1T-chromium disulfide
functional: HSE06
maximum atom-resolved spin moment: 2.890 Bohr magnetons

thallium bismuth selenide (TlBiSe₂) (R3̄m, #166), at a pressure of 6 GPa
functional: LAK
cell volume per atom: 28.7 A^3/atom

ordered Hf₀.₂₅Ti₀.₇₅O₂ (Immm, #71), +2.25% (001) biaxial strain
functional: PBEsol
lowest zone-center optical phonon frequency (negative if imaginary): -194.0 cm⁻¹
average high-frequency dielectric constant: 7.198
directionally averaged long-wavelength refractive index: 2.683

Nb3N2 (R-3m), on the lattice of Hf3N2
functional: r2SCAN+rVV10
average DOS within approximately ±0.2 eV of the Fermi level: 0.481 states/eV per atom

lithium scandate (LiScO₂) (R3̄m, #166)
functional: PBEsol
cell volume per atom: 10.0 A^3/atom

Al2PSb (R3m), at 4 GPa
functional: PET-OMat-S (machine-learned potential)
remark: without LO-TO splitting
highest-frequency Γ mode without LO–TO splitting: 432 cm⁻¹

zinc blende mercury selenide (F4̄3m, #216)
functional: Stillinger-Weber (force field)
cell volume per atom: 28.2 A^3/atom
measured: volume = 28.07 Å³/atom (diffraction)

Cu3Au-type PtNi₃
functional: WC
average DOS within approximately ±0.2 eV of the Fermi level: 1.587 states/eV per atom
average band velocity magnitude at E_F: 2.613 10⁵ m/s
spin polarization around the Fermi energy: -64.86 %
maximum atom-resolved spin moment: 0.691 Bohr magnetons

ZnSiN2 (R3m), -1.2% biaxial strain in the (0001) plane
functional: LDA
cell volume per atom: 10.1 A^3/atom

B2 RuAl (Pm-3m)
functional: LDA+SOC
average DOS within approximately ±0.2 eV of the Fermi level: 0.763 states/eV per atom
average band velocity magnitude at E_F: 5.640 10⁵ m/s

zinc-blende ZnS (F-43m)
functional: CHGNet 0.3.0 (machine-learned potential)
cell volume per atom: 20.2 A^3/atom
measured: volume = 20.51 Å³/atom (diffraction)

Ba₃CoVO₇ (Aea2, #41)
functional: PBE+U
cell volume per atom: 14.6 A^3/atom

ZrPCl (P4̄m2, #115)
functional: PBEsol
electron band mass: 0.21 m_e

Mo2SSe3 (P3m1), +3% shear strain between [1-100] and [11-20]
functional: PET-OMAD-S+D3(BJ) (machine-learned potential)
strain energy per atom: 3.715 meV/atom
shear stress: 2.203 GPa

Ru2Ir2Co (R3m), +4.5% uniaxial strain along [0001]
functional: r²SCAN
average DOS within approximately ±0.2 eV of the Fermi level: 0.975 states/eV per atom
spin polarization around the Fermi energy: -12.70 %
maximum atom-resolved spin moment: 2.007 Bohr magnetons

isoferroplatinum (FePt₃)
functional: EAM (force field)
remark: not the ground state
cell volume per atom: 13.9 A^3/atom
measured: volume = 14.42 Å³/atom (diffraction)